First-principles data

r²SCAN+D4+SOC gives tetragonal Sr2Ca2SbBiO (No. 107) (uniaxially strained by -1% along [001]) a computed lowest direct bandgap of 0.824 eV.
DFT-r2SCAN gives rhombohedral Cd2Mg2SeTe3 (No. 160) a ρ_calc of 4.673 g/cm³, a ⟨dNN⟩ of 2.749 Å, an a-axis lattice constant of 4.517 Å, a cell parameter along the c axis of 44.35 Å and a ⟨d⟩ from the Mg site to its 4 NNs of 2.750 Å.
r²SCAN+D3(BJ) predicts that monoclinic AlIn2GaTe2SeS (No. 8) has an average volume per atom of 30.4 Å³/atom.
WC predicts that tetragonal HfVSi (No. 129) has a mean density of states in a window of roughly ±0.2 eV centred on EF of 0.451 states/eV per atom.
DFT-r2SCAN predicts that YIrCoSi2 (I-4m2) has a ρ0λ along c of 11.98 10⁻¹⁶ Ω m².
DFT-PBEsol gives K2CoF2Br2 (C2/m) (+2% biaxial strain in the (001) plane, other dimensions held) (remark: doubtful: two programs disagree under PBEsol) a computed band gap Eg of 0.23 eV.
r²SCAN+rVV10 gives tetragonal HfZr2PbO8 (No. 121) (at p = 7.5 GPa) a computed lowest direct bandgap of 2.813 eV.
DFT-HSE06 predicts that orthorhombic MgO2 (No. 63) has a computed lowest direct bandgap of 4.713 eV. Measurements on MgO2 (Pa-3) find an optical gap of 4.41 eV (nanostructure, UV-Vis absorption).
DFT (LDA) gives Tl2HgSiSe4 (I-42m) (at 2 GPa) a computed lowest direct bandgap of 0.252 eV.
r²SCAN+SOC predicts that orthorhombic Cu4TiTe2S2 (No. 42) has a formation energy referenced to the I-42m phases of Cu4TiS4 and Cu4TiTe4 of 40.71 meV per atom.
optB86b-vdW predicts that BaCuAgO2 (C2/c) (remark: doubtful: it includes the strain energy of another functional's geometry) has an E_f of -1.42 eV atom⁻¹.
DD-RSH-CAM predicts that orthorhombic LaInSe3 (No. 62) has a computed lowest direct bandgap of 1.806 eV.
DFT-r2SCAN gives orthorhombic KNaCa2F2Br4 (No. 38) a static dielectric constant of 6.4.
GLLB-SC predicts that trigonal GaAl5N6 (No. 156) has a computed lowest direct bandgap of 5.201 eV.
TM predicts that trigonal InScMo2O8 (No. 164) has a hole effective mass (harmonic mean over directions) of 1.407 m0.
HSE12s gives rhombohedral Al3GaS3Se3 (No. 146) a computed band gap Eg of 2.10 eV.
DFT-r2SCAN gives tetragonal BaGa2 (No. 141) a computed band gap Eg of 0.00 eV.
DFT-PBEsol predicts that orthorhombic Sc2MnRu3Si4 (No. 21) (remark: doubtful: it relaxed to a cell whose proportions differ from the given one's by over 8%) has an average volume per atom of 15.2 Å³/atom.
r²SCAN+rVV10 predicts that trigonal SrNiSeO6 (No. 149) has an average volume per atom of 12.1 Å³/atom.
DFT (LDA) predicts that MgCd7SSe7 (P3m1) has a computed lowest direct bandgap of 0.612 eV.
LDA (VWN) predicts that TaNiP (P63/mmc) (on the lattice of HfNiP) has a mean density of states in a window of roughly ±0.2 eV centred on EF of 0.330 states/eV per atom and a largest local spin magnetic moment μ_spin of 0.000 Bohr magnetons.
DFT-PBEsol gives TiCuGaAl (Pmmm) a ν_VRH of 0.246, an isotropic aggregate VP of 6.210 km s⁻¹, a transverse wave speed cT in a polycrystalline solid of 3.603 km s⁻¹ and a ΘD (elastic) of 492.6 K.
DFT-PBEsol predicts that tetragonal Ti2Ni2Cu2InAl (No. 115) has a mean density of states in a window of roughly ±0.2 eV centred on EF of 0.521 states/eV per atom, a shear modulus (VRH average) of 61.67 GPa, a Hill Young's modulus EH of 163.7 GPa, an elastic stiffness c11 of 268.6 GPa, an elastic stiffness c12 of 66.69 GPa and an elastic stiffness c13 of 138.1 GPa.
DFT-r2SCAN gives rhombohedral CaCd2ZnSe4 (No. 160) an average volume per atom of 28.7 Å³/atom.